DFT results

According to GGA-PBEsol, the Pt-Au-Al compound PtAu3Al8 [Pm-3m] has an atomic volume of 17.8 Å3/atom.
According to GGA-PBEsol, SnPb3STe3 [Pmm2] has an atomic volume of 31.5 Å3/atom.
At the GGA-PBEsol level, the potassium chloride KCl2 [I4/mmm] shows an atomic volume of 31.4 Å3/atom.
According to HSE, the Li-Au-Zn-Al compound LiAu2ZnAl [P3m1] has an atomic volume of 17.1 Å3/atom.
At the PBEsol+D3 level, Mg2Zn2Se3Te [Cm] shows an atomic volume of 25.6 Å3/atom.
At the r²SCAN level, the calcium magnesium rhodium nitride CaMgRh2N2 [P4/mmm] shows an atomic volume of 14.3 Å3/atom.
According to optPBE-vdW, orthorhombic NiGe [Pnma] has an atomic volume of 13.9 Å3/atom. Experiment gives NiGe (Pnma) a volume of 13.40 Å³/atom (diffraction).
According to LDA, Re4S4Te3Se [R3m] (+0.5% biaxial strain in the (0001) plane) has an atomic volume of 20.2 Å3/atom.
According to r²SCAN, the silver zinc hafnium telluride Ag2ZnHfTe4 [I-42m] has an atomic volume of 32.1 Å3/atom.
According to MACE-MPA-0 (machine-learned potential), the lanthanum copper silicide LaCu3Si [P4mm] has an atomic volume of 17.4 Å3/atom.
According to HISS, Zn5NiO6 [C2/m] has an atomic volume of 9.5 Å3/atom.
According to GGA-PBEsol, the silver sodium hydride Ag2Na3H5 [C2/m] (remark: doubtful: two programs disagree under PBEsol) has an atomic volume of 16.7 Å3/atom.
According to r2SCAN+D3(BJ), the calcium yttrium sulfide Ca2YS3 [P-3m1] (+3% uniaxial strain along [0001]) has an atomic volume of 22.1 Å3/atom.
According to PET-OMAD-S (machine-learned potential), the copper zinc tin sulfide Cu2ZnSnS4 [I-42m] has an atomic volume of 19.4 Å3/atom. Measurements on Cu2ZnSnS4 (I-4) find a volume of 20.02 Å³/atom (293 K, diffraction).
At the PET-OMAD-S (machine-learned potential) level, the magnesium mercury selenide MgHg2Se3 [Cmc2_1] shows an atomic volume of 27.8 Å3/atom.
At the GGA-PBEsol level, In3GaAlP5 [R3m] shows an atomic volume of 23.3 Å3/atom.
According to r²SCAN, Ta8MnMo [P-1] (at 5 GPa) has an atomic volume of 16.7 Å3/atom.
At the MS2 level, the scandium hafnium tin nitride Sc3HfSn2N2 [P3m1] shows an atomic volume of 16.7 Å3/atom.
According to PET-OMat-S (machine-learned potential), RbMg4P2Bi [P4/mmm] has an atomic volume of 28.0 Å3/atom.
According to GGA-PBEsol, BeCu2GeSe4 [I-4] has an atomic volume of 19.9 Å3/atom.
At the HSE level, BaAu2AlGe [F222] shows an atomic volume of 23.1 Å3/atom.
At the HISS level, the titanium selenide Ti2Se3 [R-3c] (+1% biaxial strain in the (0001) plane) shows an atomic volume of 21.2 Å3/atom.
At the MACE-MPA-0 (machine-learned potential) level, K2CdSiO4 [I-4] (remark: doubtful: it relaxed to a cell whose proportions differ from the given one's by over 8%) shows an atomic volume of 16.8 Å3/atom.
According to rVV10, the hafnium tin selenide HfSn4Se10 [P-3m1] has an atomic volume of 26.9 Å3/atom.